First-principles data

Compound	Space group	System	Method	Remark	Result	experimental value
ordered Sc0.5In0.5N	I4_1/amd	+0.75% isotropic strain within the (001) plane	HSE06	-	calculated smallest direct gap 2.806 eV	-
InAg2AlO4	P-3m1	lattice fixed to that of ScAg2InO4	r²SCAN	-	mean distance to the nearest neighbour 2.111 Å; mean distance from the Al site to its 6 nearest neighbours 2.070 Å	-
ScLi3As2	P-3m1	lattice fixed to that of Li3YAs2	r²SCAN	-	calculated smallest direct gap 0.987 eV	-
RhClBr2	C2/m	-	r²SCAN+D3(BJ)	-	formation energy -0.82 eV per atom	-
MgAg2GeS2Te2	Fmm2	-	PBEsol	-	density of states within about 0.2 eV of the Fermi level 0.059 states/eV per atom; shear modulus (Hill average) 14.43 GPa; Young's modulus (Hill average) 39.57 GPa; Poisson's ratio (Hill average) 0.371; longitudinal speed of sound in a polycrystal 3.735 km/s; transverse speed of sound in a polycrystal 1.690 km/s	-
SnMoW	I4/mmm	+1% biaxial (001) strain at constant perpendicular cell length	CHGNet 0.3.0 (machine-learned potential)	doubtful: it relaxed to a cell whose proportions differ from the given one's by over 8%	lowest optical phonon at the zone centre (negative if imaginary) 35.57 cm⁻¹	-
Ta2O5	C2/m	+2% biaxial strain in the (100) plane, other dimensions held	HISS+SOC	-	calculated smallest direct gap 5.549 eV	unstrained Ta2O5 (Amm2): band gap 4.0 eV (powder, diffuse reflectance)
BAlAs2	Pmm2	-	HSE06	-	longest distance from As to its first shell of neighbours 2.426 Å	-
Rh3PtSr2	R-3m	-	WC	-	density of states within about 0.2 eV of the Fermi level 0.932 states/eV per atom	-
SnHgAu2SeTe3	Cm	-	r²SCAN	doubtful: this method may have relaxed the cell to another structure than the given one	density of states within about 0.2 eV of the Fermi level 0.040 states/eV per atom	-
ordered Cd0.75Zn0.25O	P-43m	-1% isotropic strain within the (110) plane	HSE06	-	lowest optical phonon at the zone centre (negative if imaginary) 81.56 cm⁻¹	-
RhTi3	Fm-3m	-	PBEsol	not the ground state	lowest optical phonon at the zone centre (negative if imaginary) 189.7 cm⁻¹	-